PET-MAD-S 1.6 (machine-learned potential) run on rhombohedral CdMg4S3Se2 (R3m, #160) finished: c44 = 43.92 GPa, Voigt-Reuss-Hill Poisson ratio ν_VRH = 0.241, longitudinal acoustic velocity (polycrystalline average) = 5.810 km/s, transverse wave speed cT in a polycrystalline solid = 3.392 km/s, Debye characteristic temperature from elastic data = 417.6 K
r2SCAN-L run on orthorhombic Bi4Nb4Cd3Mg (Amm2, #38), on the lattice of MgCd3Hf4Bi4 (remark: doubtful) finished: D(E) averaged from about 0.4 eV below to about 0.4 eV above EF = 0.510 states/eV per atom
B3PW91 run on PbTi2GeO6 (Fm-3m), at 8 GPa finished: theoretical energy band gap = 3.43 eV
SevenNet-0 (machine-learned potential) run on cubic Cu3Ni4LuO12 (Im-3, #204) finished: K0 = 125 GPa
r2SCAN run on cubic NbCoPb2O6 (Fm-3m, #225) finished: E_f = -1.87 eV per atom
PBEsol run on Cs2TiClBr5 (I4mm) finished: E_f = -1.73 eV per atom
HSE06 run on tetragonal TlNi3Y2Ge4 (P-4m2, #115) finished: V/N = 17.3 Å³/atom
PET-MAD-S 1.6 (machine-learned potential) run on NbSiC2 (Pmc21) finished: E_f = -0.05 eV per atom
MACE-MPA-0 (machine-learned potential) run on GaBN2 (P3m1) finished: Voigt–Reuss–Hill shear modulus = 79.24 GPa, Hill-averaged Young's modulus = 209.6 GPa, c11 = 290.3 GPa, c12 = 169.4 GPa, c13 = 95.21 GPa, c33 = 482.3 GPa
r2SCAN run on hexagonal AgGdO2 (P6_3/mmc, #194) finished: net spin moment = 1.75 Bohr magnetons per atom
SevenNet-0 (machine-learned potential) run on orthorhombic Au5Mn (Pmmn, #59), +1.2% biaxial strain in the (100) plane finished: V/N = 17.5 Å³/atom
HSE06+D3 run on orthorhombic CClN (Pmmn, #59), at 1.5 GPa finished: V/N = 18.4 Å³/atom [expt.: CClN (Pmmn) at ambient pressure: volume 21.63 Å³/atom (diffraction)]
MS-B86bl run on La2CoCuSi4 (Amm2) (remark: doubtful: it includes the strain energy of another functional's geometry) finished: E_f = -0.65 eV per atom
HSE06 run on monoclinic Hf2Zr2S7Se (Cm, #8), at 8 GPa finished: V/N = 20.7 Å³/atom
MACE-MPA-0 (machine-learned potential) run on rhombohedral Sn5S2Se2Te (R3m, #160), +1.6% biaxial strain in the (10-10) plane finished: strain energy Es = 2.387 meV per atom, avg. in-plane stress (+ = tension) = 0.784 GPa
MS-B86bl run on tetragonal SnCo2Fe5 (I4/mmm, #139) finished: D(E) averaged from about 0.2 eV below to about 0.2 eV above EF = 0.648 states/eV per atom, spin polarization near EF = -46.49 %, largest single-site spin moment (m_max) = 2.726 μB
mBEEF run on Ti5CrMn6 (Immm), at 2.5 GPa finished: D(E) averaged from about 0.4 eV below to about 0.4 eV above EF = 0.951 states/eV per atom
LAK run on cubic PbNiLuLi (F-43m, #216) finished: mh* (harmonic average over directions) = 0.198 m_e
vdW-DF2 run on tetragonal GaCo4Sc5 (P4/mmm, #123) finished: E_f = -0.49 eV per atom
PBEsol run on FeSO4 (C2/c), on the lattice of CuSO4 finished: largest single-site spin moment (m_max) = 3.572 μB [expt.: unstrained FeSO4 (CrVO4 type, Cmcm): ordered moment 4.1 μB (for Fe)]
LDA run on Ti2Mo2Ru (I4/mmm) (remark: doubtful: it includes the strain energy of another functional's geometry) finished: E_f = -0.42 eV per atom
r2SCAN+D3(BJ) run on tetragonal OCl2 (I4_1/amd, #141), at 2 GPa (remark: doubtful) finished: mh* (harmonic average over directions) = 1.710 m_e
HSE06 run on MgCdS2 (P-3m1) finished: theoretical energy band gap = 2.48 eV
DD-RSH-CAM run on Sc3InGa2Al4N10 (C2) finished: theoretical energy band gap = 4.20 eV